[PET-OMat-S (machine-learned potential)] GaNiLa2Sb4 [P-4m2, no. 115]: cell volume per atom = 25.5 Å3/atom
[rVV10] WO3 [Pm-3m], +1.5% biaxial strain in the (110) plane: cell volume per atom = 14.5 Å3/atom [experiment: unstrained WO3 (P21/c): volume 13.22 Å³/atom (diffraction)]